When K3VO4 (Imm2) is calculated with HISS, the calculated minimum direct band gap is 5.350 eV and the mh* (harmonic average over directions) is 2.901 m₀.

We ran B3PW91 on Ba2PtH4 (I4/mmm) (on the lattice of Sr2PtH4) and found that its calculated minimum direct band gap is 3.067 eV.

When hexagonal La2O3 (P-3m1) (uniaxial [11-20] strain of -3%) is calculated with HSE06, the calculated minimum direct band gap is 5.462 eV. In the lab, La2O3 (C-form, Ia-3) shows an optical gap of 5.6 eV (film, onset of strong absorption, UV absorption edge).

We ran HSE06 on CsRbK2I4 (P2/m) (at 4 GPa) and found that its calculated minimum direct band gap is 5.218 eV.

We ran PBEsol on rhombohedral SrTiO3 (R-3) ((10-10) biaxial strain, ε = -1.5%) and found that its calculated minimum direct band gap is 3.701 eV. As measured, unstrained SrTiO3 (cubic perovskite, Pm-3m) has a smallest direct gap of 3.77 eV (single crystal, 300 K, spectroscopic ellipsometry).

When wurtzite CdS ((11-20) biaxial strain, ε = +1.5%) is calculated with HSE06, the calculated minimum direct band gap is 2.022 eV. As measured, unstrained CdS (P63mc) has a band gap of 2.4 eV (295 K).

When GeSi2 (I41/amd) (at 1.5 GPa) is calculated with PBEsol, the calculated minimum direct band gap is 0.334 eV.

When tetragonal BeZn2CdSe4 (P-42m) (same cell size and shape as BeZn2CdS4) is calculated with HSE06, the calculated minimum direct band gap is 3.067 eV.

When Bi3SbSe2Te4 (R3m) (-1.5% uniaxial strain along [1-100]) is calculated with HSE06+D3(BJ), the calculated minimum direct band gap is 0.641 eV, the ΔE vs. the undeformed cell is 1.274 meV/atom and the uniaxial stress (tension positive) is -0.898 GPa.

We ran DSH on HInSe2 (R3m) and found that its calculated minimum direct band gap is 2.683 eV.

We ran HSE06@PBE on tetragonal Cs2HgSnTe4 (I-42m) and found that its calculated minimum direct band gap is 1.775 eV.

We ran HSEsol on cubic NaSrCdBi (F-43m) (remark: doubtful: the gap is so narrow that the bands may be crossed or inverted) and found that its calculated minimum direct band gap is 0.116 eV.

When HgBr (I4/mmm) is calculated with HSE06+D3, the calculated minimum direct band gap is 3.580 eV.

When trigonal Li2PbF6 (P-31m) is calculated with RS-DDH, the calculated minimum direct band gap is 7.367 eV.

When cubic LaSeCl (F-43m) is calculated with DD-r2SCANH, the calculated minimum direct band gap is 4.732 eV.

When rhombohedral CdSb2PbO6 (R3) is calculated with HLE17, the calculated minimum direct band gap is 1.694 eV.

When O1-NiO2 (P-3m1) (under uniaxial strain of +1.6% in the [1-100] direction, other dimensions fixed) is calculated with HSE06+D3, the calculated minimum direct band gap is 2.740 eV, the ΔE vs. the undeformed cell is 3.096 meV/atom and the uniaxial stress (tension positive) is 6.067 GPa.

We ran optB88-vdW on Sn2Ge3SeTe4 (R3m) (-2.4% biaxial strain in the (11-20) plane, other dimensions held) and found that its calculated minimum direct band gap is 0.392 eV.

When MgCd2Te3 (Cmc21) (-2.25% uniaxial strain along [001], other dimensions held) is calculated with HSE06, the calculated minimum direct band gap is 2.220 eV.

When monoclinic Si2SeS2 (Cc) (same cell size and shape as Ge2SeS2) is calculated with HSE06, the calculated minimum direct band gap is 2.921 eV.

When AgZnGaSe3 (Cm) is calculated with HSE06, the calculated minimum direct band gap is 1.109 eV.

We ran BEEF-vdW on monoclinic Sr3Al2As3P (C2) (uniaxial [100] strain of -2.4%) and found that its calculated minimum direct band gap is 1.453 eV.

When monoclinic Ag2PbI4 (C2/m) is calculated with GFN1-xTB (tight binding) (remark: doubtful: it relaxed to a cell whose proportions differ from the given one's by over 8%), the calculated minimum direct band gap is 2.955 eV.

When orthorhombic BaMg2As2 (Fddd) is calculated with WC, the calculated minimum direct band gap is 0.811 eV.